PBE run on NbOSe in Cmmm, orthorhombic finished: V/N = 16.8 Å³ per atom
PBEsol run on Y2ZrO5 in Pnma, orthorhombic, +2% [001] uniaxial strain finished: V/N = 14.1 Å³ per atom
PET-OMAD-S (machine-learned potential) run on Cs2SnBr2I4 in Imm2, orthorhombic, +1.6% [001] uniaxial strain finished: V/N = 41.0 Å³ per atom
PBEsol run on BaTi2HfO6 in R32, rhombohedral finished: V/N = 12.0 Å³ per atom
PBE+D3(BJ) run on 1T-VTe2 finished: V/N = 23.3 Å³ per atom; vs measured: VTe2 (C2/m): volume = 24.47 Å³/atom (diffraction)
MACE-MPA-0 (machine-learned potential) run on SrPbNd4O8 in Amm2 finished: V/N = 17.2 Å³ per atom
PET-MAD-S 1.6 (machine-learned potential) run on Sc2LuAlO6 in P-6m2, hexagonal, 3 GPa finished: V/N = 11.7 Å³ per atom
PET-OMat-S (machine-learned potential) run on Zn3InAlO6 in R3m, rhombohedral finished: V/N = 11.9 Å³ per atom
rigid-ion Morse (force field) run on BaAl2SnO6 in R32, rhombohedral, 4 GPa finished: V/N = 10.8 Å³ per atom
PET-MAD-S 1.6+D3(BJ) (machine-learned potential) run on M'-type YTaO4, (001)-plane biaxial strain: -2.4% finished: V/N = 11.8 Å³ per atom; vs measured: unstrained YTaO4 (P2/c): volume = 12.25 Å³/atom (diffraction)
PBE run on EuSrSeTe in R3m, rhombohedral finished: V/N = 33.0 Å³ per atom
r2SCAN run on antiperovskite Fe3PdN finished: V/N = 11.4 Å³ per atom
LDA run on ordered Zr0.25Ti0.75O2 in C2/m, monoclinic, 6 GPa finished: V/N = 10.4 Å³ per atom
MACE-MPA-0 (machine-learned potential) run on Na2SeO in P31m, trigonal finished: V/N = 20.3 Å³ per atom
PBEsol run on ordered Hf0.5Zr0.5O2 in P-4m2, tetragonal, 5 GPa finished: V/N = 10.7 Å³ per atom
r2SCAN run on Fe2CoPt2 in I4mm finished: V/N = 13.3 Å³ per atom
PET-OMat-S (machine-learned potential) run on K5CuSb2 in R-3m, rhombohedral, (0001)-plane biaxial strain: +2.4% finished: V/N = 38.4 Å³ per atom
PBEsol run on SrAl2ZrO6 in I-42m, tetragonal finished: V/N = 10.1 Å³ per atom
PBE run on ordered Na0.5Li0.5NbO3 in R3, rhombohedral, (0001)-plane biaxial strain: +0.5% finished: V/N = 11.8 Å³ per atom
PET-MAD-S 1.6 (machine-learned potential) run on BaPbTi2O6 in Imm2, orthorhombic, (001)-plane biaxial strain: -1.5% finished: V/N = 12.5 Å³ per atom
PBEsol run on Ta2O5 in Pmmn, orthorhombic, +1.5% [001] uniaxial strain finished: V/N = 14.0 Å³ per atom; vs measured: unstrained Ta2O5 (Pmmm): volume = 12.73 Å³/atom (diffraction)
PBE run on HfZr2TiO8 in Pm finished: V/N = 10.1 Å³ per atom
r2SCAN run on W finished: V/N = 15.7 Å³ per atom; vs measured: volume = 15.85 Å³/atom (298 K, diffraction)
PBE run on ordered In0.75Ga0.25Sb0.25As0.75 in Pm, monoclinic finished: V/N = 29.7 Å³ per atom
vdW-DF-C09 run on Zn3SeTe2 in C222, orthorhombic finished: V/N = 26.1 Å³ per atom
r2SCAN run on AlN in Fm-3m finished: V/N = 8.2 Å³ per atom; vs measured: AlN (P63mc): volume = 10.43 Å³/atom (diffraction)
PET-OMat-S (machine-learned potential) run on CrMoB8 in C2/m, monoclinic finished: V/N = 8.0 Å³ per atom
PBEsol run on Ti2GeO6 in C222 finished: V/N = 18.8 Å³ per atom
PBE+D3(BJ) run on TaSbI in P3m1, trigonal finished: V/N = 25.7 Å³ per atom
PBEsol run on NbNi9In2 in P4/mmm, tetragonal finished: V/N = 12.2 Å³ per atom
PET-OMat-S (machine-learned potential) run on MnPt2CoB2 in Cm, monoclinic finished: V/N = 11.0 Å³ per atom
PBEsol run on In2GeSiO7 in Cm, monoclinic, (001)-plane biaxial strain: -0.75% finished: V/N = 12.4 Å³ per atom